{"formula": "P2Te2O7", "sg": "C2/m", "xc": "PBEsol", "remark": "without LO-TO splitting", "ω_max(Γ) [cm-1]": 772}
{"formula": "MoN2F4", "sg": "P-1", "xc": "rVV10", "remark": "without LO-TO splitting", "ω_max(Γ) [cm-1]": 2321}
{"formula": "Ag2YGaSe4", "sg": "I-4", "xc": "r²SCAN", "remark": "without LO-TO splitting", "ω_max(Γ) [cm-1]": 234}
{"formula": "HfPt5Al", "sg": "P4/mmm", "xc": "SevenNet-0 (machine-learned potential)", "remark": "without LO-TO splitting", "ω_max(Γ) [cm-1]": 330}
{"formula": "Al3PBi2", "sg": "P3m1", "xc": "PET-OMAD-S (machine-learned potential)", "remark": "without LO-TO splitting", "ω_max(Γ) [cm-1]": 396}
{"formula": "MgPt2In", "sg": "I4/mmm", "xc": "HSE06", "remark": "without LO-TO splitting", "ω_max(Γ) [cm-1]": 286}
{"formula": "LiBeAs", "sg": "P6_3mc", "xc": "PET-MAD-S 1.6 (machine-learned potential)", "remark": "without LO-TO splitting", "ω_max(Γ) [cm-1]": 517}
{"formula": "Ca3AlO", "sg": "Pm-3m", "case": "+1% uniaxial strain along [110], other dimensions held", "xc": "HSE03", "remark": "without LO-TO splitting", "ω_max(Γ) [cm-1]": 281}
{"formula": "Si4GeC3", "sg": "P-43m", "case": "(001)-plane biaxial strain: +1.6%, cell clamped out of plane", "xc": "optB88-vdW", "remark": "doubtful: the result may have an error that comes from the set-up or the analysis; without LO-TO splitting", "ω_max(Γ) [cm-1]": 645}
{"formula": "ordered Cs0.5K0.5NaTe", "sg": "P4mm", "case": "(110)-plane biaxial strain: +2.4%, cell clamped out of plane", "xc": "PET-OMat-S (machine-learned potential)", "remark": "without LO-TO splitting", "ω_max(Γ) [cm-1]": 165}
{"formula": "Sr2SnO4", "sg": "P2_1/m", "case": "lattice fixed to that of Sr2GeO4", "xc": "r²SCAN", "remark": "without LO-TO splitting", "ω_max(Γ) [cm-1]": 779}
{"formula": "BiO2", "sg": "C2/c", "case": "-0.8% uniaxial strain along [100]", "xc": "HSE06", "remark": "doubtful: this method may have relaxed the cell to another structure than the given one; without LO-TO splitting", "ω_max(Γ) [cm-1]": 700}
{"formula": "In4NP2Sb", "sg": "P3m1", "xc": "r²SCAN", "remark": "without LO-TO splitting", "ω_max(Γ) [cm-1]": 518}
{"formula": "Rb4ZnSb2", "sg": "R-3m", "xc": "PET-OMAD-S (machine-learned potential)", "remark": "without LO-TO splitting", "ω_max(Γ) [cm-1]": 279}
{"formula": "EuAl2GaSi", "sg": "I4mm", "xc": "r²SCAN", "remark": "without LO-TO splitting", "ω_max(Γ) [cm-1]": 340}
{"formula": "Cd4Cu4As3P", "sg": "I4mm", "case": "on the lattice of Mg4Cu4As3P", "xc": "PBEsol", "remark": "without LO-TO splitting", "ω_max(Γ) [cm-1]": 288}
{"formula": "γ-CuI", "xc": "PBEsol", "remark": "without LO-TO splitting", "ω_max(Γ) [cm-1]": 146, "measured": "highest zone-centre phonon 133 cm⁻¹ (single crystal, 80 K, Raman)"}
{"formula": "Cu5Ge", "sg": "R32", "case": "+2.4% biaxial strain in the (0001) plane", "xc": "SevenNet-0 (machine-learned potential)", "remark": "without LO-TO splitting", "ω_max(Γ) [cm-1]": 234}
{"formula": "tetragonal HfO2", "case": "(100)-plane biaxial strain: +2.4%, cell clamped out of plane", "xc": "r²SCAN", "remark": "without LO-TO splitting", "ω_max(Γ) [cm-1]": 649, "measured": "unstrained HfO2 (P21/c): highest zone-centre phonon 773 cm⁻¹ (Raman scattering)"}
{"formula": "ordered BaMgSi0.5Ge0.5", "sg": "Pmc2_1", "xc": "MACE-MPA-0 (machine-learned potential)", "remark": "without LO-TO splitting", "ω_max(Γ) [cm-1]": 238}
{"formula": "Ta2Ti", "sg": "I4/mmm", "xc": "PBEsol", "remark": "without LO-TO splitting", "ω_max(Γ) [cm-1]": 207}
{"formula": "LaNi4Zn", "sg": "Cmmm", "xc": "PBEsol", "remark": "without LO-TO splitting", "ω_max(Γ) [cm-1]": 290}
{"formula": "Al4SnSb", "sg": "P4/mmm", "xc": "PBEsol", "remark": "without LO-TO splitting", "ω_max(Γ) [cm-1]": 278}
{"formula": "RuGa2", "sg": "Fddd", "case": "-2% biaxial strain in the (100) plane", "xc": "PBEsol", "remark": "without LO-TO splitting", "ω_max(Γ) [cm-1]": 314}